MnFe64Si63 in Pm-3m was studied in r2SCAN, where its E$_f$ equals -0.27 eV atom⁻¹. Sc3AsTe2 in R-3m was studied in r²SCAN+rVV10, where its bulk modulus equals 78 GPa. Within r2SCAN, Ni$_5$B$_2$ (11$\bar{1}$) in No. 15 (no spin) is found to have a surface energy σ of 2.44 J/m^2. Ag$_3$AsS$_4$ in No. 31 was studied in r²SCANh, where its volume per atom equals 22.6 Å³ per atom. As measured, it has a volume of 22.33 Å³/atom (diffraction). Al$_5$CuRh$_6$ in No. 65 was studied in r2SCAN, where its net magnetic moment μ equals 0.00 Bohr magnetons per atom. Within r²SCAN+rVV10, for its lowest face, Y$_5$GeS$_4$ in No. 87 is found to have a surface energy of 0.88 J/m^2 and a workfunction ϕ of 2.62 eV. Within r2SCAN, Re$_3$YbO$_{12}$ in No. 176 is found to have a bulk modulus of 28 GPa. Within LDA, Nb5Te4 in I4/m is found to have an E$_f$ of -0.42 eV atom⁻¹. Ag2GeSeS2 in Cmc21 was studied in r²SCANh, where its theoretical minimum direct energy gap equals 1.48 eV, its theoretical SOC-corrected band gap equals 1.45 eV, its density equals 5.08 g/cm3 and its formation energy ΔE$_{cp}$ relative to the most competing phases equals 8 meV per atom. Within r2SCAN, TaSi$_{15}$B$_8$P$_8$ in No. 5 is found to have a volume per atom of 15.4 Å³ per atom. BaMg(CO3)2 in R-3c was studied in HSE06, where its theoretical minimum direct energy gap equals 6.24 eV and its theoretical SOC-corrected band gap equals 6.24 eV. BiAgCa in No. 186 was studied in r2SCAN, where its E$_f$ equals -0.65 eV atom⁻¹. Within r²SCAN+rVV10, RbIn4 in I4/mmm is found to have an elongation of the equilibrium crystal habit of 1.12, an equilibrium morphology flatness of 1, a percentage area of the main crystallographic form in the equilibrium habit of 40 %, a Wulff-shape surface energy Σγ_hkl A$_{hkl}$/ΣA_hkl of 0.60 J/m^2, a 5 nm particle formation energy of -0.095 eV atom⁻¹ and a sphericity of the equilibrium crystal shape of 0.96. Within r2SCAN, GaBi$_{12}$O$_{20}$ (110) in No. 197 is found to have a surface energy σ of 0.50 J/m^2. ThGeN in P21/m was studied in r2SCAN, where its E$_f$ equals -1.31 eV atom⁻¹. Cu2HfGa in Fm-3m was studied in r²SCAN+rVV10, where its bulk modulus equals 154 GPa. Within r2SCAN, BeHgSi$_2$N$_4$ (101) in No. 82 (remark: may be polar) is found to have a surface energy σ of 1.65 J/m^2. ZnNi$_6$Mn in No. 123 was studied in r2SCAN, where its maximum on-site magnetic moment equals 3.48 μ_B, its magnetization equals 0.88 T, its Fermi-level spin polarization magnitude equals 40 % and its min(E$_{non}$-FM) − E$_{FM}$ equals 39 meV per magnetic atom. The (100) surface of Zr2ZnGa3 in Cm was studied in r2SCAN, where its surface energy σ equals 1.63 J/m^2. Within r2SCAN, Mn31NbN32 in I4/mmm is found to have a maximum on-site magnetic moment of 3.48 μ_B, a magnetization of 0.08 T, a Fermi-level spin polarization magnitude of 6 % and a min(E$_{non}$-FM) − E$_{FM}$ of -108.7 meV per magnetic atom. Within r2SCAN, Ni$_3$Cu$_3$Li$_4$Te$_2$O$_{16}$ in No. 5 is found to have a shear modulus of 61 GPa and a Young's modulus of 158 GPa. Zr4AlN2 in Cmcm was studied in r2SCAN, where its elongation of the equilibrium crystal habit equals 1.07, its equilibrium morphology flatness equals 1.02, its percentage area of the main crystallographic form in the equilibrium habit equals 34.4 %, its Wulff-shape surface energy Σγ_hkl A$_{hkl}$/ΣA_hkl equals 1.89 J/m^2, its 5 nm particle formation energy equals -1.048 eV atom⁻¹ and its sphericity of the equilibrium crystal shape equals 0.94. Within r²SCAN+rVV10, GaLa in No. 12 is found to have an E$_f$ of -0.69 eV atom⁻¹. Within r2SCAN, Vac_O^0 in Pr2PdO4 in Cmce, #64 (O-rich) is found to have an E$_{form}$ of 1.45 eV.